First-principles data

compound & space group & method & result & experimental value \\
\hline
NaTe2 & Pnnm & r2SCAN+rVV10 & magnetic moment 0.00 μB/atom & - \\
Cr8Ni3Al & C2/m & DFT (r2SCAN) & modulus of elasticity in shear 92 GPa; tensile modulus 223 GPa & - \\
CsAg3Se2 & C2/m, No. 12 & r2SCAN+rVV10 & modulus of elasticity in shear 14 GPa; tensile modulus 38 GPa & - \\
MnSb2O4 & Pbcn, No. 60 & r2SCAN+U & theoretical energy band gap 2.76 eV & MnSb2O4 (P42/mbc): band gap = 2.65 eV (optical band gap) \\
N3SO2F & Cc & r2SCAN+rVV10 & formation energy per atom -0.50 eV/atom & - \\
KCuO & Ibca, No. 73 & hybrid DFT (HSE06) & magnetic moment 0.00 μB/atom & - \\
(10-11) Tl3AsSe3 surface & R3m, No. 160 & r2SCAN+rVV10 & γ_surf 0.23 J/m² & - \\
(312) Sr3CuZn2Si3 surface & Cmcm, No. 63 & DFT-LDA & γ_surf 0.99 J/m² & - \\